Computed values

formula & symmetry & system & theory & remark & result & observed \\
\hline
ordered In$_{0.4}$Ga$_{0.6}$As$_{0.8}$Sb$_{0.2}$ & I$\bar{4}$m2 & - & r2SCAN meta-GGA & without LO-TO splitting & maximum zone-center phonon frequency (no LO-TO splitting) 257 cm-1 & - \\
HfRuVN$_3$ & Imm2 & - & GGA-PBEsol & without LO-TO splitting & maximum zone-center phonon frequency (no LO-TO splitting) 638 cm-1 & - \\
Y2ScAg & P4mm & - & r2SCAN meta-GGA & - & basal-plane ρ$_e$-ph at 300 K 80.33 μΩ-cm; phonon-induced electrical resistivity in the c direction at 300 K 210.4 μΩ-cm; EPC constant λ 0.823; electron MFP at 300 K 1.572 nm & - \\
Pt$_3$Cd & Pm$\bar{3}$m & -1.6% isotropic strain within the (001) plane & GGA-PBEsol & - & lowest optical phonon frequency at Γ (imaginary shown as negative) 112.7 cm-1 & - \\
Mn$_2$Pb$_3$Se$_2$Te$_3$ & R3m & - & r²SCAN+rVV10 & not the ground state & E$_{form}$ -0.6 eV atom⁻¹ & - \\
Li$_4$OI$_2$ & I4/mmm & - & SevenNet-0 (machine-learned potential) & - & elastic stiffness constant C$_{44}$ 4.69 GPa; Hill-averaged Poisson ratio 0.168; speed of sound (longitudinal, polycrystalline) 2.285 km/s; transverse sound velocity v$_t$ of the polycrystalline aggregate 1.444 km/s; Θ$_D$ (elastic) 174.6 K & - \\
Ir$_2$Co$_5$NiGe$_4$ & Fmm2 & - & DFT-LDA & - & DOS within ~0.4 eV of E$_F$ 1.114 states/eV per atom; spin polarization around the Fermi energy -42.97 %; largest atomic spin magnetic moment 1.105 μ_B & - \\
Ti4PtCu & P4/mmm & - & r2SCAN meta-GGA & without LO-TO splitting & maximum zone-center phonon frequency (no LO-TO splitting) 315 cm-1 & - \\
Rb$_2$TeO$_4$ & I$\bar{4}$2m & - & GGA-PBEsol & doubtful & hole eff. mass (directional harmonic avg.) 8.761 m_e & - \\
ZrTaAg & P4/nmm & - & HSE06 hybrid DFT & - & lowest optical phonon frequency at Γ (imaginary shown as negative) 82.56 cm-1 & - \\
PCl3 & P63 & at 1.5 GPa & HSE06+D3 & without LO-TO splitting & maximum zone-center phonon frequency (no LO-TO splitting) 518 cm-1 & - \\
CsBrCl$_2$ & R$\bar{3}$m & - & LDA (VWN) & - & calculated minimum direct band gap 2.532 eV & - \\
LiCuIn$_2$Se$_4$ & I$\bar{4}$2m & - & GGA-PBEsol & - & K$_0$ 47 GPa & - \\
HfPtSi & F$\bar{4}$3m & +1% [001] uniaxial strain & GGA-PBEsol & - & calculated band gap 1.3 eV & - \\
VZr$_2$Se$_5$S & Cm & - & rVV10 & - & K$_0$ 37 GPa & - \\
GdCuO2 & P63/mmc & at 4.5 GPa & GGA-PBEsol & - & largest atomic spin magnetic moment 6.832 μ_B & - \\
V3Re & P4/mmm & - & PET-OMat-S (machine-learned potential) & without LO-TO splitting & maximum zone-center phonon frequency (no LO-TO splitting) 325 cm-1 & - \\
MgZnPb2Br8 & C2/m & -4.5% uniaxial strain along [010], other dimensions held & PET-MAD-S 1.6+D3(BJ) (machine-learned potential) & - & E$_{strained}$ − E$_{unstrained}$ 10.09 meV/atom; σ$_{uniaxial}$ (tensile > 0) -2.468 GPa & - \\
AgMn2InTe4 & I-42m & +1.5% biaxial strain in the (001) plane, other dimensions held & HSE06 hybrid DFT & - & lowest optical phonon frequency at Γ (imaginary shown as negative) 41.98 cm-1 & - \\
Ca$_3$FeCu$_2$O$_6$ & C2/m & - & r2SCAN meta-GGA & - & lowest optical phonon frequency at Γ (imaginary shown as negative) 114.4 cm-1 & - \\
TaO & R$\bar{3}$m & pressurized to 16 GPa & SCAN & - & DOS within ~0.2 eV of E$_F$ 0.374 states/eV per atom; ⟨v$_F$⟩ 8.691 10⁵ m/s & - \\
GaAlBAs3 & P3m1 & at 5 GPa & r2SCAN meta-GGA & - & volume strain ε$_V$ -5.124 % & - \\
InMoO$_4$F & C2/m & - & r²SCAN+D3(BJ) & doubtful: it includes the strain energy of another functional's geometry & E$_{form}$ -2.2 eV atom⁻¹ & - \\
SrGeTa2O8 & C2/m & - & GGA-PBEsol & - & static dielectric constant κ 9 & - \\
Sc$_2$GaN$_3$ & P$\bar{3}$m1 & - & rVV10 & - & calculated band gap 0.8 eV & - \\
Hf5S3Se5Te2 & P3m1 & +4.5% biaxial strain in the (0001) plane & rVV10 & without LO-TO splitting & maximum zone-center phonon frequency (no LO-TO splitting) 270 cm-1 & - \\
β-cristobalite SiO$_2$ & I$\bar{4}$2d & under +1.5% shear between [110] and [001] & N12 & without LO-TO splitting & maximum zone-center phonon frequency (no LO-TO splitting) 1191 cm-1 & unstrained SiO2 (rutile (stishovite), P42/mnm): highest zone-centre phonon 967 cm⁻¹ (Raman scattering) \\
ordered Na$_2$InP$_{0.5}$Sb$_{0.5}$ & Amm2 & - & GGA-PBEsol & - & calculated band gap 0.0 eV & - \\
ordered Mg$_{0.4}$Zn$_{0.6}$Se & I4/mmm & - & DFT-LDA & doubtful: it includes the strain energy of another functional's geometry & E$_{form}$ -0.7 eV atom⁻¹ & - \\
ordered MnAlSi$_{0.75}$Ge$_{0.25}$ & I4mm & - & DFT-LDA & doubtful: it includes the strain energy of another functional's geometry & ΔH$_{mix}$ relative to MnAlGe (P4/nmm) and MnAlSi (P4/nmm) 4.738 meV/atom & - \\
PbS$_2$ & Fd$\bar{3}$m & fixed SnS$_2$ cell & r2SCAN meta-GGA & - & lowest optical phonon frequency at Γ (imaginary shown as negative) 25.53 cm-1 & - \\
Rh$_2$Co$_3$Ni & C2/m & +2% [001] uniaxial strain & GGA-PBEsol & without LO-TO splitting & maximum zone-center phonon frequency (no LO-TO splitting) 275 cm-1 & - \\